First-principles data

According to HSE06, tetragonal bismuth magnesium tantalum oxide BiMgTaO6 [P42nm, tetragonal] has a calculated electronic band gap of 2.69 eV. According to HSE06, trigonal KNa2In(PO4)2 [P-3, trigonal] has a calculated electronic band gap of 5.70 eV. According to DD-r²SCANH with spin-orbit coupling, Hg3Zn3Se4S2 [Fdd2] has a calculated electronic band gap of 1.23 eV. According to HSE06, cubic cesium silver telluride CsAgTe [P213, cubic] has a calculated electronic band gap of 1.89 eV. According to r²SCANh, cubic nickel iron oxide Ni7FeO8 [Fm-3m, cubic] has a calculated electronic band gap of 1.76 eV. At the r²SCAN level, monoclinic Cu3AsSe2S2 [C2, monoclinic] shows a calculated electronic band gap of 0.00 eV. At the DD-r²SCANH with spin-orbit coupling level, tetragonal beryllium molybdate [I-4, tetragonal] shows a calculated electronic band gap of 7.89 eV. At the HSE06 level, orthorhombic Cu3TaSe2S2 [Pmn21, orthorhombic] shows a calculated electronic band gap of 1.57 eV. At the G0W0 with spin-orbit coupling level, orthorhombic Ca3MgTe2Se2 [Pmm2, orthorhombic] shows a calculated electronic band gap of 3.02 eV. According to r²SCAN+U+rVV10, LiCuO2 [P-1] has a calculated electronic band gap of 1.09 eV. According to HSE06, orthorhombic hafnium titanate [Pca21, orthorhombic] has a calculated electronic band gap of 4.64 eV. In experiments on HfTiO4 (orthorhombic, Pbcn), the optical gap is 3.42 eV (film, annealed, indirect allowed transition, XPS Hf:Ti 0.38:0.62, optical absorption). At the r²SCAN+rVV10 level, NaAcTe2 [R-3m] shows a calculated electronic band gap of 1.94 eV. At the HSEsol level, orthorhombic yttrium gallium nitride YGaN2 [Pna21, orthorhombic] shows a calculated electronic band gap of 3.61 eV. According to HSE06, orthorhombic LuSbO3 [Pnma, orthorhombic] has a calculated electronic band gap of 3.60 eV. At the r²SCAN+U+rVV10 level, triclinic Cs2Ni5Al2V2O14 [P-1, triclinic] shows a calculated electronic band gap of 2.90 eV. According to DD-r²SCANH, orthorhombic calcium dialuminate [Cmcm, orthorhombic] has a calculated electronic band gap of 8.26 eV. At the HSE06 level, orthorhombic CsRbC2O4 [Pnma, orthorhombic] shows a calculated electronic band gap of 4.78 eV. According to HSE06, tetragonal Si24O48(O2) [I-4m2, tetragonal] has a calculated electronic band gap of 5.26 eV. At the HSE06 level, Na3Al2(PO4)3 [Ia-3d] shows a calculated electronic band gap of 7.55 eV. At the r²SCAN+U level, rhombohedral Mn3Ge2O(PO4)6 [R-3, rhombohedral] shows a calculated electronic band gap of 2.23 eV. At the DD-RSH-CAM with spin-orbit coupling level, monoclinic zinc metavanadate [C2/m, monoclinic] shows a calculated electronic band gap of 5.65 eV. Measurements on it find a band gap of 2.09 eV (powder, diffuse reflectance). At the r²SCAN level, BaCo2Ge2 [I4/mmm] shows a calculated electronic band gap of 0.00 eV. According to HSE06, KLiCuPO4 [P21] has a calculated electronic band gap of 4.51 eV. At the HSE06 level, orthorhombic lithium protactinium bromide Li2PaBr6 [Pnnm, orthorhombic] shows a calculated electronic band gap of 3.35 eV.